Crystal & Space group & System & Theory & Remark & Result & lab value \\
\hline
ordered Mg$_{0.4}$Cd$_{0.6}$Te & #119 & +2.4% uniaxial strain along [100] & DFT-PBEsol & - & theoretical VBM–CBM gap 1.19 eV & Mg0.4Cd0.6Te (alloy, F-43m): band gap 2.35 eV (film, 5 K) \\
ordered In$_{0.375}$Ga$_{0.625}$Se$_{0.625}$S$_{0.375}$ & #156 & +1.5% biaxial strain in the (0001) plane & rVV10 & without LO-TO splitting & highest-frequency Γ mode without LO–TO splitting 284 cm-1 & - \\
TaNbZnNi & P4mm & - & HISS+SOC & - & mean density of states in a window of roughly ±0.2 eV centred on E$_{F}$ 0.624 states/eV per atom; average Fermi velocity 4.248 10⁵ m/s & - \\
Mg$_{4}$GeSe$_{5}$ & #87 & +1.5% biaxial strain in the (001) plane & DFT-r2SCAN & doubtful: two programs disagree under PBEsol & average electronic part of the relative permittivity 9.619; directionally averaged long-wavelength refractive index 3.102 & - \\
Ni$_{3}$PdC & #221 & - & MACE-MPA-0 (machine-learned potential) & - & lowest zone-center optical phonon frequency (negative if imaginary) 89.83 cm-1 & - \\
Au1 Hf4 N2 S1 & P$\bar{6}$m2 & - & DFT-HSE06 & - & formation energy -1.36 eV per atom & - \\
RbBa$_{2}$TaO$_{5}$ & #71 & +1.6% biaxial strain in the (010) plane & GW (G0W0 from HSE06) & - & theoretical VBM–CBM gap 4.89 eV & - \\
Hf$_{2}$Sn & #194 & - & DFT-HSE06 & - & lowest zone-center optical phonon frequency (negative if imaginary) 64.84 cm-1 & - \\
Cd$_{5}$ZnS$_{5}$Te & #8 & - & DFT-r2SCAN & - & average distance from the Cd site to its first coordination shell 2.759 Å & - \\
ordered TiRh$_{2}$Si$_{0.5}$Ge$_{0.5}$ & #65 & +0.75% biaxial strain in the (001) plane & DFT-PBEsol & - & mean density of states in a window of roughly ±0.2 eV centred on E$_{F}$ 0.455 states/eV per atom; E(ε) − E(0) 2.322 meV atom⁻¹; direction-averaged in-plane stress σ$_{ip}$ (positive for tension) 3.599 GPa & - \\
Ba$_{2}$Au$_{3}$ & #166 & - & DFT (LDA) & - & formation energy -0.66 eV per atom & - \\
BaMgPt$_{2}$Si & #119 & - & DFT-PBEsol & - & bulk resistivity at room temperature 31.4 uOhm cm & - \\
Sc$_{4}$PdAg & #65 & - & MACE-MPA-0 (machine-learned potential) & - & polycrystalline shear modulus in the Voigt-Reuss-Hill approximation 23.13 GPa; modulus of elasticity (Hill average) 60.45 GPa; Poisson's ratio (Hill) 0.307; v$_{L}$ (polycrystal) 4.033 km/s; transverse sound velocity v$_{t}$ of the polycrystalline aggregate 2.129 km/s; θ$_{D}$ from the mean sound velocity 255.3 K & - \\
RbIF$_{2}$ & #194 & on the lattice of CsIF2 & DFT-HSE06 & - & mean nearest-neighbor separation 2.344 Å; mean distance d$_{avg}$ of the 6 nearest atoms from the Rb site 3.074 Å & - \\
NbRhCoZn & I-4m2 & at 20 GPa & DFT-HSE06 & - & volume 12.6 Å³/atom & - \\
CrB-type yttrium monosilicide & #63 & -1.5% uniaxial strain along [010] & MS2 & - & mean density of states in a window of roughly ±0.2 eV centred on E$_{F}$ 0.498 states/eV per atom; average Fermi velocity 4.600 10⁵ m/s & - \\
In$_{2}$SeBr$_{2}$Cl$_{2}$ & #69 & - & DFT-PBEsol & - & formation energy -0.54 eV per atom & - \\
Cu$_{3}$O & #162 & at 12 GPa & r²SCAN+D4 & - & mean density of states in a window of roughly ±0.2 eV centred on E$_{F}$ 0.196 states/eV per atom & - \\
Cd$_{3}$Hg$_{3}$Se$_{2}$Te$_{4}$ & #8 & +2.4% uniaxial strain along [010], other dimensions held & Stillinger-Weber (force field) & without LO-TO splitting & highest-frequency Γ mode without LO–TO splitting 230 cm-1 & - \\
Sc$_{3}$Cu$_{2}$Zn$_{3}$ & #189 & - & HSE12s & - & theoretical VBM–CBM gap 0.00 eV & - \\
Ti2Pt2Ni2InAl & P-4m2 & -0.5% uniaxial strain along [001] & DFT-r2SCAN & - & a 4.253 Å; c-axis length 6.481 Å; volumetric mass density 10.55 g cm⁻³; mean nearest-neighbor separation 2.623 Å; minimum first-shell distance around Al 2.571 Å; longest Al bond length in the first coordination shell 2.594 Å & - \\
TaVSn & #74 & - & DFT-HSE06 & - & mean density of states in a window of roughly ±0.2 eV centred on E$_{F}$ 0.352 states/eV per atom & - \\
Hf2NiSi2 & Immm & - & DFT-r2SCAN & - & lowest zone-center optical phonon frequency (negative if imaginary) 131.5 cm-1 & - \\
NaCdP & #216 & - & DFT-PBEsol & - & volume 21.2 Å³/atom & - \\